Q: What does r2SCAN+U give for CoSn(BO3)2 (space group No. 148)?
A: The volume is 9.7 Å³ per atom.

Task: estimate the DFT-r2SCAN result for CdBeSe2 (space group No. 33).
Answer: volume 22.2 Å³ per atom

Task: estimate the DFT-r2SCAN result for ordered Hf0.75Zr0.25O2 (space group No. 2).
Answer: volume 11.6 Å³ per atom

Q: What does DFT-r2SCAN give for Cu2Al3 (space group No. 164)?
A: The volume is 14.5 Å³ per atom.

Q: What does r2SCAN+U give for SrCo2(PO4)2 (space group No. 2)?
A: The volume is 13.6 Å³ per atom.

Q: What does DFT-r2SCAN give for Ca5Si2N6 (space group No. 15)?
A: The volume is 14.2 Å³ per atom.
Experiment gives Ca5Si2N6 (C2/m) a volume of 14.34 Å³/atom (293 K, diffraction).

Task: estimate the DFT-r2SCAN result for perovskite praseodymium scandate.
Answer: volume 13.2 Å³ per atom
As measured, PrScO3 (Pnma) has a volume of 13.01 Å³/atom (298 K, diffraction).

Task: estimate the DFT-r2SCAN result for InNbF6 (space group R-3).
Answer: volume 18.9 Å³ per atom